DFT results

formula  space group  system  experiment  method  remark  result
BiTi6S13F  R3  -  -  HSE06+D3  -  computed min. direct gap 1.53 eV; mass density 3.55 g/cm³; energy relative to competing phases 126 meV/atom
Ni6GeSe2  P-62m  -  -  HSE  -  formation energy from the elements -0.32 eV per atom
Pb12Ti11TcO36  P4mm  -  -  r²SCAN  -  formation energy from the elements -2.45 eV per atom
Ba2MnWO8  I-4  -  -  r²SCAN  the magnetic order is undecided  maximum on-site magnetic moment 0.76 μB; magnetic polarization J 0.06 T; E(lowest non-FM order) − E(FM) 0.0 meV per magnetic atom
Ba2SrCaCl8  I4/mmm  -  -  r²SCAN  -  formation energy from the elements -2.83 eV per atom
tetragonal Pb$_3$O$_2$(OH)$_2$  P$\bar{4}$2$_1$c  gap: HSE06, wavelength: 589, thickness: 500  -  r2SCAN with spin-orbit coupling, by independent particles and with the shift to HSE06's gap  -  spread of the absorption onset energy E$_{onset}$ between polarisations (with SOC) 0.04 eV; linear absorption coefficient at a wavelength of 589 nm including spin-orbit effects 0 per μm; maximum theoretical photovoltaic efficiency of a 500 nm thick absorber layer including spin-orbit coupling 0.6 %; ion-clamped dielectric constant (independent-particle approximation, SOC included) 4.81; V$_d$ (with SOC) 14.0
rhombohedral SmNiO$_3$  R$\bar{3}$  -  -  r2SCAN+U  -  shear modulus G 84 GPa; modulus of elasticity 219 GPa
orthorhombic MgAl$_2$Si$_2$O$_8$  Cmce  -  -  r²SCAN  -  E$_{ST}$ (hole) 0.82 eV; hole polaron level above the VBM 2.40 eV
monoclinic Cs$_2$GeTeSe$_2$  C2/m  -  -  r2SCAN+rVV10  -  compression modulus 15 GPa
triclinic CuTaW$_3$O$_{12}$  P$\bar{1}$  -  -  HSE  -  total magnetic moment per atom 0.00 μB per atom
tetragonal AgCuMgSiTe$_4$  I$\bar{4}$  -  -  HSE  -  computed band gap E$_g$ 1.72 eV
Ag5Al2O4  P-3m1  -  -  r²SCAN  -  mass density 7.81 g/cm³; crystal binding energy relative to isolated atoms 4.57 eV per atom; DOS at the Fermi level 0.095 per eV per atom
monoclinic V$_5$O$_9$  C2/m  -  V5O9 (P-1): volume 10.09 Å³/atom (diffraction)  r²SCAN  -  V/N 10.9 A^3/atom
trigonal Cd$_2$ZnTeSe$_2$  P3m1  -  -  r²SCAN  -  V/N 28.8 A^3/atom
tetragonal Zn$_4$P$_2$BrCl  I$\bar{4}$2m  -  -  r2SCAN+rVV10  -  shear modulus G 24 GPa; modulus of elasticity 63 GPa
monoclinic CaMgAl$_2$Si$_2$N$_6$  Pc  -  -  r²SCAN  -  shear modulus G 108 GPa; modulus of elasticity 272 GPa
monoclinic Y$_2$RuO$_6$  P2$_1$/c  neutral Ru vacancy (V$_{\mathrm{Ru}}$)  -  r²SCAN  -  ΔM$_{tot}$ per vacancy 3.99 μB
Tm4Y3P3S6  P31m  -  -  r2SCAN+rVV10  -  mass density 5.38 g/cm³; energy relative to competing phases 31 meV/atom
cubic TaRuSb  F$\bar{4}$3m  -  -  r2SCAN+rVV10  -  compression modulus 197 GPa
monoclinic ZnGa$_2$GeAsP$_3$  Cm  -  -  r²SCAN  -  effective static dielectric constant seen by a point charge 12.3
CsScS2  P3121  -  -  r²SCAN  -  total magnetic moment per atom 0.00 μB per atom
orthorhombic ZnSO$_4$  Pnma  -  -  an optimally tuned hybrid (PBE-based, with a spin-orbit correction)  -  computed band gap indirectness (E$_{dir}$ − E$_g$) from the optimally tuned hybrid 0.09 eV
hexagonal Co$_2$SbAs  P$\bar{6}$m2  (10$\bar{1}$1) facet  -  r²SCAN  on the second side of (10−11), nearest to Co  r2SCAN E$_{act}$ for surface dissociation of H$_2$ (gas-phase initial state) 0.04 eV
tetragonal Co$_4$Pt$_{20}$BP$_3$  P4/mmm  -  -  r²SCAN  -  compression modulus 240 GPa